Crystal & Space group & Case & Functional & Average volume per atom [Å3/atom] & measured \\
\hline
Hf2Cu2PbSiAs2 & No. 115 & - & mBEEF & 16.8 & - \\
ReWCr10 & No. 2 & +1% biaxial strain in the (001) plane & PET-OMat-S (machine-learned potential) & 12.5 & - \\
Ba2Mg2Sb2O & No. 139 & - & DFT-r2SCAN & 27.3 & - \\
Sb2AsS2 & No. 12 & +2.25% biaxial strain in the (001) plane & r2SCAN+D3(BJ) & 25.1 & unstrained Sb2AsS2 (C2/m): volume = 24.04 Å³/atom (diffraction) \\
D022 VPt3 & I4/mmm & -1.5% biaxial strain in the (100) plane & MEAM (force field) & 14.3 & unstrained VPt3 (I4/mmm): volume = 14.58 Å³/atom (diffraction) \\
Cu3AuSn6 & R-3m & -3% uniaxial strain along [0001] & PET-MAD-S 1.6 (machine-learned potential) & 21.5 & - \\
WAlGe & I4mm & - & DFT-PBEsol & 14.9 & - \\
C16H22Br6F2N2Si & No. 2 & - & HSE06+D3 & 12.1 & - \\
TlLi2BiCl6 & No. 148 & at 1 GPa & SevenNet-0 (machine-learned potential) & 28.3 & - \\
HfZr2N & No. 36 & -1.5% biaxial strain in the (010) plane & PET-OMat-S (machine-learned potential) & 17.6 & - \\
CdGa2 & No. 139 & - & r2SCAN+SOC & 19.3 & - \\
Al5P2AsSb2 & No. 9 & - & DFT-HSE06 & 24.1 & - \\
C4H12Cl2CoN20 & No. 104 & at 8 GPa & DFT-r2SCAN & 8.3 & C4H12Cl2CoN20 (P4nc) at ambient pressure: volume = 10.23 Å³/atom (153 K, diffraction) \\
Zr2Zn3Ga & No. 69 & - & DFT-PBEsol & 16.7 & - \\
Pt5LiAg2 & No. 139 & +3% biaxial strain in the (001) plane & PET-MAD-S 1.6 (machine-learned potential) & 15.6 & - \\
BaCaAg2Te2F2 & P4mm & - & PET-MAD-S 1.6 (machine-learned potential) & 23.0 & - \\
LaPtSn2Si & No. 107 & - & OFR2 & 22.6 & - \\
La3Pd4Cu4 & No. 71 & - & OFR2 & 19.0 & - \\
Zr2N2O & No. 12 & - & DFT-PBEsol & 11.9 & - \\
C7H3ClN2O2 & No. 2 & at 3 GPa & r2SCAN+D3(BJ)-ATM & 10.5 & C7H3ClN2O2 (P-1) at ambient pressure: volume = 12.91 Å³/atom (294 K, diffraction) \\
FeNi & No. 51 & - & DFT (LDA) & 10.2 & FeNi (P4/mmm): volume = 11.49 Å³/atom (diffraction) \\
LiLaTe2 & No. 166 & - & DFT-PBEsol & 30.3 & - \\
Ca2MnO3 & No. 71 & +1.2% uniaxial strain along [010] & PET-OMat-S (machine-learned potential) & 13.3 & - \\
strontium hafnium oxide (SrHfO3) & No. 186 & at 15 GPa & DFT-PBEsol & 13.3 & - \\